Simulation summary

ε-indium(II) selenide / r2SCAN+rVV10 / a-axis lattice thermal conductivity at 300 K (r2SCAN, phonon BTE) 11.48 W/(m K) / b-axis lattice thermal conductivity at 300 K from the Boltzmann transport equation with r2SCAN 11.48 W/(m K) / phonon thermal conductivity along the c axis at 300 K from r2SCAN Boltzmann transport calculations 1.47 W/(m K) / phonon mean free path at 50% cumulative lattice thermal conductivity at 300 K (BTE, r2SCAN) 85.7 nm / isotopically pure average lattice thermal conductivity at 300 K (r2SCAN, BTE) 8.30 W/(m K) / four-phonon scattering rate of heat-carrying phonons normalized to their total rate at 300 K (Boltzmann equation, r2SCAN functional) 15.0 %; vs observed: InSe (R3m): thermal conductivity 8.5 W/(m K) (in the basal plane, 295 K, beam-offset time-domain thermoreflectance), thermal conductivity 0.76 W/(m K) (along c, 295 K, time-domain thermoreflectance)
shirokshinite (Mg₂NaKSi₄O₁₀F₂) / r2SCAN meta-GGA / a-axis lattice thermal conductivity at 300 K (r2SCAN, phonon BTE) 11.44 W/(m K) / b-axis lattice thermal conductivity at 300 K from the Boltzmann transport equation with r2SCAN 11.50 W/(m K) / phonon thermal conductivity along the c axis at 300 K from r2SCAN Boltzmann transport calculations 1.32 W/(m K) / phonon mean free path at 50% cumulative lattice thermal conductivity at 300 K (BTE, r2SCAN) 9.7 nm / isotopically pure average lattice thermal conductivity at 300 K (r2SCAN, BTE) 8.00 W/(m K) / four-phonon scattering rate of heat-carrying phonons normalized to their total rate at 300 K (Boltzmann equation, r2SCAN functional) 16.1 %
2H-tungsten(IV) telluride / r2SCAN+D4 / a-axis lattice thermal conductivity at 300 K (r2SCAN, phonon BTE) 23.93 W/(m K) / b-axis lattice thermal conductivity at 300 K from the Boltzmann transport equation with r2SCAN 23.93 W/(m K) / phonon thermal conductivity along the c axis at 300 K from r2SCAN Boltzmann transport calculations 1.50 W/(m K) / four-phonon scattering rate of heat-carrying phonons normalized to their total rate at 300 K (Boltzmann equation, r2SCAN functional) 4.0 % / phonon mean free path at 50% cumulative lattice thermal conductivity at 300 K (BTE, r2SCAN) 111.1 nm / isotopically pure average lattice thermal conductivity at 300 K (r2SCAN, BTE) 16.88 W/(m K)
GaCd₂CuTe₄ (I-42m, No. 121) / r2SCAN+rVV10 / a-axis lattice thermal conductivity at 300 K (r2SCAN, phonon BTE) 4.53 W/(m K) / b-axis lattice thermal conductivity at 300 K from the Boltzmann transport equation with r2SCAN 4.53 W/(m K) / phonon thermal conductivity along the c axis at 300 K from r2SCAN Boltzmann transport calculations 3.80 W/(m K) / phonon mean free path at 50% cumulative lattice thermal conductivity at 300 K (BTE, r2SCAN) 94.3 nm / isotopically pure average lattice thermal conductivity at 300 K (r2SCAN, BTE) 4.34 W/(m K) / 4-phonon to total scattering rate ratio τ_4ph⁻¹/τ_tot⁻¹ for heat-carrying modes at 300 K (r2SCAN with dispersion correction) 19 %
AgLaO₂ (R-3m, No. 166) / r2SCAN meta-GGA / a-axis lattice thermal conductivity at 300 K (r2SCAN, phonon BTE) 7.95 W/(m K) / b-axis lattice thermal conductivity at 300 K from the Boltzmann transport equation with r2SCAN 7.95 W/(m K) / phonon thermal conductivity along the c axis at 300 K from r2SCAN Boltzmann transport calculations 9.46 W/(m K) / phonon mean free path at 50% cumulative lattice thermal conductivity at 300 K (BTE, r2SCAN) 40.0 nm / isotopically pure average lattice thermal conductivity at 300 K (r2SCAN, BTE) 8.49 W/(m K) / four-phonon scattering rate of heat-carrying phonons normalized to their total rate at 300 K (Boltzmann equation, r2SCAN functional) 13.3 %
Fe₂ZnPb₃Ag₆S₁₂ (I-4, No. 82) / r2SCAN meta-GGA (remark: without scattering by electrons or spins; metallic, and in good metals electrons carry most of the heat; the lattice part leaves out scattering by electrons, so may be too high) / a-axis lattice thermal conductivity at 300 K (r2SCAN, phonon BTE) 0.74 W/(m K) / b-axis lattice thermal conductivity at 300 K from the Boltzmann transport equation with r2SCAN 0.74 W/(m K) / phonon thermal conductivity along the c axis at 300 K from r2SCAN Boltzmann transport calculations 0.62 W/(m K) / isotopically pure average lattice thermal conductivity at 300 K (r2SCAN, BTE) 0.70 W/(m K) / largest eigenvalue of κ_lat (r2SCAN, phonon BTE, T = 300 K) 0.74 W/(m K)
MgLi₂SiS₄ (Pmn2₁, No. 31) / r2SCAN+rVV10 / a-axis lattice thermal conductivity at 300 K (r2SCAN, phonon BTE) 11.62 W/(m K) / b-axis lattice thermal conductivity at 300 K from the Boltzmann transport equation with r2SCAN 6.34 W/(m K) / phonon thermal conductivity along the c axis at 300 K from r2SCAN Boltzmann transport calculations 11.74 W/(m K) / phonon mean free path at 50% cumulative lattice thermal conductivity at 300 K (BTE, r2SCAN) 89.1 nm / isotopically pure average lattice thermal conductivity at 300 K (r2SCAN, BTE) 10.08 W/(m K) / four-phonon scattering rate of heat-carrying phonons normalized to their total rate at 300 K (Boltzmann equation, r2SCAN functional) 11.0 %
Zn₂Cd₂Te₃Se (C2, No. 5) / r2SCAN+rVV10 / a-axis lattice thermal conductivity at 300 K (r2SCAN, phonon BTE) 4.47 W/(m K) / b-axis lattice thermal conductivity at 300 K from the Boltzmann transport equation with r2SCAN 4.65 W/(m K) / phonon thermal conductivity along the c axis at 300 K from r2SCAN Boltzmann transport calculations 4.74 W/(m K) / phonon mean free path at 50% cumulative lattice thermal conductivity at 300 K (BTE, r2SCAN) 116.7 nm / isotopically pure average lattice thermal conductivity at 300 K (r2SCAN, BTE) 4.69 W/(m K) / four-phonon scattering rate of heat-carrying phonons normalized to their total rate at 300 K (Boltzmann equation, r2SCAN functional) 18.4 %
MoNdO₄ (C2/c, No. 15) / r2SCAN meta-GGA (remark: without scattering by spins) / a-axis lattice thermal conductivity at 300 K (r2SCAN, phonon BTE) 3.24 W/(m K) / b-axis lattice thermal conductivity at 300 K from the Boltzmann transport equation with r2SCAN 2.90 W/(m K) / phonon thermal conductivity along the c axis at 300 K from r2SCAN Boltzmann transport calculations 3.49 W/(m K) / isotopically pure average lattice thermal conductivity at 300 K (r2SCAN, BTE) 3.36 W/(m K) / largest eigenvalue of κ_lat (r2SCAN, phonon BTE, T = 300 K) 3.89 W/(m K)
LiKTe (P4/nmm, No. 129) / r2SCAN meta-GGA / a-axis lattice thermal conductivity at 300 K (r2SCAN, phonon BTE) 2.82 W/(m K) / b-axis lattice thermal conductivity at 300 K from the Boltzmann transport equation with r2SCAN 2.82 W/(m K) / phonon thermal conductivity along the c axis at 300 K from r2SCAN Boltzmann transport calculations 1.46 W/(m K) / phonon mean free path at 50% cumulative lattice thermal conductivity at 300 K (BTE, r2SCAN) 17.3 nm / isotopically pure average lattice thermal conductivity at 300 K (r2SCAN, BTE) 2.45 W/(m K) / four-phonon scattering rate of heat-carrying phonons normalized to their total rate at 300 K (Boltzmann equation, r2SCAN functional) 17.1 %
InZn₃AgS₅ (P1, No. 1) / r2SCAN meta-GGA / a-axis lattice thermal conductivity at 300 K (r2SCAN, phonon BTE) 4.31 W/(m K) / b-axis lattice thermal conductivity at 300 K from the Boltzmann transport equation with r2SCAN 3.73 W/(m K) / phonon thermal conductivity along the c axis at 300 K from r2SCAN Boltzmann transport calculations 3.63 W/(m K) / phonon mean free path at 50% cumulative lattice thermal conductivity at 300 K (BTE, r2SCAN) 188.5 nm / isotopically pure average lattice thermal conductivity at 300 K (r2SCAN, BTE) 3.91 W/(m K) / four-phonon scattering rate of heat-carrying phonons normalized to their total rate at 300 K (Boltzmann equation, r2SCAN functional) 21.0 %
NbCuK₂S₄ (Fddd, No. 70) / r2SCAN+rVV10 / a-axis lattice thermal conductivity at 300 K (r2SCAN, phonon BTE) 1.62 W/(m K) / b-axis lattice thermal conductivity at 300 K from the Boltzmann transport equation with r2SCAN 0.62 W/(m K) / phonon thermal conductivity along the c axis at 300 K from r2SCAN Boltzmann transport calculations 0.48 W/(m K) / phonon mean free path at 50% cumulative lattice thermal conductivity at 300 K (BTE, r2SCAN) 6.8 nm / isotopically pure average lattice thermal conductivity at 300 K (r2SCAN, BTE) 0.91 W/(m K) / four-phonon scattering rate of heat-carrying phonons normalized to their total rate at 300 K (Boltzmann equation, r2SCAN functional) 18.8 %
nickel(II) selenate (NiSeO₄) (Cmcm, No. 63) / r2SCAN meta-GGA (remark: without scattering by spins) / a-axis lattice thermal conductivity at 300 K (r2SCAN, phonon BTE) 13.65 W/(m K) / b-axis lattice thermal conductivity at 300 K from the Boltzmann transport equation with r2SCAN 10.44 W/(m K) / phonon thermal conductivity along the c axis at 300 K from r2SCAN Boltzmann transport calculations 9.69 W/(m K) / isotopically pure average lattice thermal conductivity at 300 K (r2SCAN, BTE) 11.44 W/(m K) / largest eigenvalue of κ_lat (r2SCAN, phonon BTE, T = 300 K) 13.65 W/(m K)
HgBeTe2 (I-42d) / r2SCAN meta-GGA / a-axis lattice thermal conductivity at 300 K (r2SCAN, phonon BTE) 1.75 W/(m K) / b-axis lattice thermal conductivity at 300 K from the Boltzmann transport equation with r2SCAN 1.75 W/(m K) / phonon thermal conductivity along the c axis at 300 K from r2SCAN Boltzmann transport calculations 1.59 W/(m K) / phonon mean free path at 50% cumulative lattice thermal conductivity at 300 K (BTE, r2SCAN) 130.9 nm / isotopically pure average lattice thermal conductivity at 300 K (r2SCAN, BTE) 1.70 W/(m K) / four-phonon scattering rate of heat-carrying phonons normalized to their total rate at 300 K (Boltzmann equation, r2SCAN functional) 21.7 %
GaHg₂CuS₄ (I-4, No. 82) / r2SCAN meta-GGA / a-axis lattice thermal conductivity at 300 K (r2SCAN, phonon BTE) 1.00 W/(m K) / b-axis lattice thermal conductivity at 300 K from the Boltzmann transport equation with r2SCAN 1.00 W/(m K) / phonon thermal conductivity along the c axis at 300 K from r2SCAN Boltzmann transport calculations 0.92 W/(m K) / phonon mean free path at 50% cumulative lattice thermal conductivity at 300 K (BTE, r2SCAN) 35.6 nm / isotopically pure average lattice thermal conductivity at 300 K (r2SCAN, BTE) 0.98 W/(m K) / four-phonon scattering rate of heat-carrying phonons normalized to their total rate at 300 K (Boltzmann equation, r2SCAN functional) 34.7 %
NbScN₂ (P6₃/mmc, No. 194) / r2SCAN meta-GGA (remark: without scattering by electrons) / a-axis lattice thermal conductivity at 300 K (r2SCAN, phonon BTE) 83.55 W/(m K) / b-axis lattice thermal conductivity at 300 K from the Boltzmann transport equation with r2SCAN 83.55 W/(m K) / phonon thermal conductivity along the c axis at 300 K from r2SCAN Boltzmann transport calculations 50.83 W/(m K) / isotopically pure average lattice thermal conductivity at 300 K (r2SCAN, BTE) 72.68 W/(m K) / largest eigenvalue of κ_lat (r2SCAN, phonon BTE, T = 300 K) 83.55 W/(m K)
In₂GeSe (I-42d, No. 122) / r2SCAN+rVV10 / a-axis lattice thermal conductivity at 300 K (r2SCAN, phonon BTE) 6.53 W/(m K) / b-axis lattice thermal conductivity at 300 K from the Boltzmann transport equation with r2SCAN 6.53 W/(m K) / phonon thermal conductivity along the c axis at 300 K from r2SCAN Boltzmann transport calculations 6.21 W/(m K) / phonon mean free path at 50% cumulative lattice thermal conductivity at 300 K (BTE, r2SCAN) 119.3 nm / isotopically pure average lattice thermal conductivity at 300 K (r2SCAN, BTE) 6.48 W/(m K) / four-phonon scattering rate of heat-carrying phonons normalized to their total rate at 300 K (Boltzmann equation, r2SCAN functional) 18.0 %
BiKO₂ (C2/c, No. 15) / r2SCAN meta-GGA / a-axis lattice thermal conductivity at 300 K (r2SCAN, phonon BTE) 2.22 W/(m K) / b-axis lattice thermal conductivity at 300 K from the Boltzmann transport equation with r2SCAN 1.24 W/(m K) / phonon thermal conductivity along the c axis at 300 K from r2SCAN Boltzmann transport calculations 2.32 W/(m K) / phonon mean free path at 50% cumulative lattice thermal conductivity at 300 K (BTE, r2SCAN) 28.4 nm / isotopically pure average lattice thermal conductivity at 300 K (r2SCAN, BTE) 2.36 W/(m K) / four-phonon scattering rate of heat-carrying phonons normalized to their total rate at 300 K (Boltzmann equation, r2SCAN functional) 10.3 %
Ag2ZnSnS4 (I-42m) / r2SCAN meta-GGA / a-axis lattice thermal conductivity at 300 K (r2SCAN, phonon BTE) 1.59 W/(m K) / b-axis lattice thermal conductivity at 300 K from the Boltzmann transport equation with r2SCAN 1.59 W/(m K) / phonon thermal conductivity along the c axis at 300 K from r2SCAN Boltzmann transport calculations 0.87 W/(m K) / phonon mean free path at 50% cumulative lattice thermal conductivity at 300 K (BTE, r2SCAN) 7.4 nm / isotopically pure average lattice thermal conductivity at 300 K (r2SCAN, BTE) 1.36 W/(m K) / four-phonon scattering rate of heat-carrying phonons normalized to their total rate at 300 K (Boltzmann equation, r2SCAN functional) 31.9 %
SnCuY₃Se₇ (P6₃, No. 173) / r2SCAN+rVV10 / a-axis lattice thermal conductivity at 300 K (r2SCAN, phonon BTE) 0.86 W/(m K) / b-axis lattice thermal conductivity at 300 K from the Boltzmann transport equation with r2SCAN 0.86 W/(m K) / phonon thermal conductivity along the c axis at 300 K from r2SCAN Boltzmann transport calculations 0.91 W/(m K) / phonon mean free path at 50% cumulative lattice thermal conductivity at 300 K (BTE, r2SCAN) 14.8 nm / isotopically pure average lattice thermal conductivity at 300 K (r2SCAN, BTE) 0.88 W/(m K) / four-phonon scattering rate of heat-carrying phonons normalized to their total rate at 300 K (Boltzmann equation, r2SCAN functional) 10.4 %
ZnCd₃O₄ (Pmn2₁, No. 31) / r2SCAN meta-GGA / a-axis lattice thermal conductivity at 300 K (r2SCAN, phonon BTE) 6.54 W/(m K) / b-axis lattice thermal conductivity at 300 K from the Boltzmann transport equation with r2SCAN 5.63 W/(m K) / phonon thermal conductivity along the c axis at 300 K from r2SCAN Boltzmann transport calculations 8.20 W/(m K) / phonon mean free path at 50% cumulative lattice thermal conductivity at 300 K (BTE, r2SCAN) 27.2 nm / isotopically pure average lattice thermal conductivity at 300 K (r2SCAN, BTE) 6.98 W/(m K) / four-phonon scattering rate of heat-carrying phonons normalized to their total rate at 300 K (Boltzmann equation, r2SCAN functional) 15.4 %
Be₂CdSe₃ (Cc, No. 9) / r2SCAN meta-GGA / a-axis lattice thermal conductivity at 300 K (r2SCAN, phonon BTE) 8.67 W/(m K) / b-axis lattice thermal conductivity at 300 K from the Boltzmann transport equation with r2SCAN 7.91 W/(m K) / phonon thermal conductivity along the c axis at 300 K from r2SCAN Boltzmann transport calculations 8.15 W/(m K) / phonon mean free path at 50% cumulative lattice thermal conductivity at 300 K (BTE, r2SCAN) 225.2 nm / isotopically pure average lattice thermal conductivity at 300 K (r2SCAN, BTE) 8.54 W/(m K) / four-phonon scattering rate of heat-carrying phonons normalized to their total rate at 300 K (Boltzmann equation, r2SCAN functional) 7.8 %
CsPrCdTe3 (Cmcm) / r2SCAN+rVV10 / a-axis lattice thermal conductivity at 300 K (r2SCAN, phonon BTE) 1.37 W/(m K) / b-axis lattice thermal conductivity at 300 K from the Boltzmann transport equation with r2SCAN 0.39 W/(m K) / phonon thermal conductivity along the c axis at 300 K from r2SCAN Boltzmann transport calculations 0.87 W/(m K) / phonon mean free path at 50% cumulative lattice thermal conductivity at 300 K (BTE, r2SCAN) 13.8 nm / isotopically pure average lattice thermal conductivity at 300 K (r2SCAN, BTE) 0.88 W/(m K) / four-phonon scattering rate of heat-carrying phonons normalized to their total rate at 300 K (Boltzmann equation, r2SCAN functional) 13.3 %
Sr₃RhC₃N₃ (P6₃/m, No. 176) / r2SCAN meta-GGA / a-axis lattice thermal conductivity at 300 K (r2SCAN, phonon BTE) 1.41 W/(m K) / b-axis lattice thermal conductivity at 300 K from the Boltzmann transport equation with r2SCAN 1.41 W/(m K) / phonon thermal conductivity along the c axis at 300 K from r2SCAN Boltzmann transport calculations 2.49 W/(m K) / phonon mean free path at 50% cumulative lattice thermal conductivity at 300 K (BTE, r2SCAN) 21.9 nm / isotopically pure average lattice thermal conductivity at 300 K (r2SCAN, BTE) 1.77 W/(m K) / four-phonon scattering rate of heat-carrying phonons normalized to their total rate at 300 K (Boltzmann equation, r2SCAN functional) 30.0 %
EuLi₂GeS₄ (I-42m, No. 121) / r2SCAN meta-GGA (remark: without scattering by spins) / a-axis lattice thermal conductivity at 300 K (r2SCAN, phonon BTE) 2.53 W/(m K) / b-axis lattice thermal conductivity at 300 K from the Boltzmann transport equation with r2SCAN 2.53 W/(m K) / phonon thermal conductivity along the c axis at 300 K from r2SCAN Boltzmann transport calculations 2.31 W/(m K) / isotopically pure average lattice thermal conductivity at 300 K (r2SCAN, BTE) 2.50 W/(m K) / largest eigenvalue of κ_lat (r2SCAN, phonon BTE, T = 300 K) 2.53 W/(m K)
RhTb₇I₁₂ (R-3, No. 148) / r2SCAN meta-GGA / a-axis lattice thermal conductivity at 300 K (r2SCAN, phonon BTE) 0.49 W/(m K) / b-axis lattice thermal conductivity at 300 K from the Boltzmann transport equation with r2SCAN 0.49 W/(m K) / phonon thermal conductivity along the c axis at 300 K from r2SCAN Boltzmann transport calculations 0.54 W/(m K) / phonon mean free path at 50% cumulative lattice thermal conductivity at 300 K (BTE, r2SCAN) 25.6 nm / isotopically pure average lattice thermal conductivity at 300 K (r2SCAN, BTE) 0.50 W/(m K) / four-phonon scattering rate of heat-carrying phonons normalized to their total rate at 300 K (Boltzmann equation, r2SCAN functional) 8.0 %
AlMg₂AgTe₄ (I-42m, No. 121) / r2SCAN+rVV10 / a-axis lattice thermal conductivity at 300 K (r2SCAN, phonon BTE) 2.72 W/(m K) / b-axis lattice thermal conductivity at 300 K from the Boltzmann transport equation with r2SCAN 2.72 W/(m K) / phonon thermal conductivity along the c axis at 300 K from r2SCAN Boltzmann transport calculations 2.72 W/(m K) / phonon mean free path at 50% cumulative lattice thermal conductivity at 300 K (BTE, r2SCAN) 93.7 nm / isotopically pure average lattice thermal conductivity at 300 K (r2SCAN, BTE) 2.75 W/(m K) / four-phonon scattering rate of heat-carrying phonons normalized to their total rate at 300 K (Boltzmann equation, r2SCAN functional) 24.5 %
chalcopyrite ZnGeP2 (I-42d) / r2SCAN+rVV10 / a-axis lattice thermal conductivity at 300 K (r2SCAN, phonon BTE) 44.08 W/(m K) / b-axis lattice thermal conductivity at 300 K from the Boltzmann transport equation with r2SCAN 44.08 W/(m K) / phonon thermal conductivity along the c axis at 300 K from r2SCAN Boltzmann transport calculations 42.47 W/(m K) / phonon mean free path at 50% cumulative lattice thermal conductivity at 300 K (BTE, r2SCAN) 495.5 nm / isotopically pure average lattice thermal conductivity at 300 K (r2SCAN, BTE) 47.72 W/(m K) / four-phonon scattering rate of heat-carrying phonons normalized to their total rate at 300 K (Boltzmann equation, r2SCAN functional) 9.4 %; vs observed: thermal conductivity 35 W/(m K) (single crystal, in the basal plane), thermal conductivity 36 W/(m K) (chalcopyrite, single crystal, along c)
alpha-trizinc divanadate / r2SCAN meta-GGA / a-axis lattice thermal conductivity at 300 K (r2SCAN, phonon BTE) 3.05 W/(m K) / b-axis lattice thermal conductivity at 300 K from the Boltzmann transport equation with r2SCAN 3.03 W/(m K) / phonon thermal conductivity along the c axis at 300 K from r2SCAN Boltzmann transport calculations 3.81 W/(m K) / phonon mean free path at 50% cumulative lattice thermal conductivity at 300 K (BTE, r2SCAN) 32.5 nm / isotopically pure average lattice thermal conductivity at 300 K (r2SCAN, BTE) 3.31 W/(m K) / four-phonon scattering rate of heat-carrying phonons normalized to their total rate at 300 K (Boltzmann equation, r2SCAN functional) 9.0 %
Ga₂Mg₂SeS₄ (P-3m1, No. 164) / r2SCAN+rVV10 / a-axis lattice thermal conductivity at 300 K (r2SCAN, phonon BTE) 13.13 W/(m K) / b-axis lattice thermal conductivity at 300 K from the Boltzmann transport equation with r2SCAN 13.13 W/(m K) / phonon thermal conductivity along the c axis at 300 K from r2SCAN Boltzmann transport calculations 1.46 W/(m K) / phonon mean free path at 50% cumulative lattice thermal conductivity at 300 K (BTE, r2SCAN) 43.5 nm / isotopically pure average lattice thermal conductivity at 300 K (r2SCAN, BTE) 9.47 W/(m K) / four-phonon scattering rate of heat-carrying phonons normalized to their total rate at 300 K (Boltzmann equation, r2SCAN functional) 6.2 %
YbBr2 (Pnnm) / r2SCAN meta-GGA / a-axis lattice thermal conductivity at 300 K (r2SCAN, phonon BTE) 0.83 W/(m K) / b-axis lattice thermal conductivity at 300 K from the Boltzmann transport equation with r2SCAN 1.05 W/(m K) / phonon thermal conductivity along the c axis at 300 K from r2SCAN Boltzmann transport calculations 1.15 W/(m K) / phonon mean free path at 50% cumulative lattice thermal conductivity at 300 K (BTE, r2SCAN) 11.8 nm / isotopically pure average lattice thermal conductivity at 300 K (r2SCAN, BTE) 1.01 W/(m K) / four-phonon scattering rate of heat-carrying phonons normalized to their total rate at 300 K (Boltzmann equation, r2SCAN functional) 18.9 %
BiSmTe₃ (R3m, No. 160) / r2SCAN+D4 / a-axis lattice thermal conductivity at 300 K (r2SCAN, phonon BTE) 2.49 W/(m K) / b-axis lattice thermal conductivity at 300 K from the Boltzmann transport equation with r2SCAN 2.49 W/(m K) / phonon thermal conductivity along the c axis at 300 K from r2SCAN Boltzmann transport calculations 0.68 W/(m K) / four-phonon scattering rate of heat-carrying phonons normalized to their total rate at 300 K (Boltzmann equation, r2SCAN functional) 7.2 % / phonon mean free path at 50% cumulative lattice thermal conductivity at 300 K (BTE, r2SCAN) 37.8 nm / isotopically pure average lattice thermal conductivity at 300 K (r2SCAN, BTE) 1.90 W/(m K)